{"formula": "CaFeTi(PO4)3", "sg": "R3c, No. 161", "xc": "hybrid DFT (HSE06)", "E_form [eV/atom]": -2.6}
{"formula": "InGa3N4", "sg": "Pmn21, No. 31", "xc": "hybrid DFT (HSE06)", "theoretical band gap Eg [eV]": 2.3, "measured": "In0.25Ga0.75N (alloy, wurtzite, P63mc): band gap 2.71 eV (film, spectroscopic ellipsometry)"}
{"formula": "LaHf2N4", "sg": "P21/c, No. 14", "case": "non-spin-polarized", "xc": "DFT (r2SCAN)", "V/N [Å³ per atom]": 14}
{"formula": "HoCuO2", "sg": "P21/c, No. 14", "xc": "r2SCANh", "E_form [eV/atom]": -2.6}
{"formula": "Ca6Sn2O", "sg": "Fm-3m, No. 225", "xc": "hybrid DFT (HSE06)", "theoretical band gap Eg [eV]": 0.7}
{"formula": "Rb2Si3O7", "sg": "P63/mmc", "xc": "DFT (r2SCAN)", "E_form [eV/atom]": -2.6}
{"formula": "(101) Rb4TiO4 surface", "sg": "P-1, No. 2", "xc": "DFT (r2SCAN)", "remark": "perhaps lowered by a distortion", "surface energy [J/m^2]": 0.3}
{"formula": "(021) V3Mo2Re4N8 surface", "sg": "Pmn21, No. 31", "xc": "DFT (r2SCAN)", "surface energy [J/m^2]": 2.6}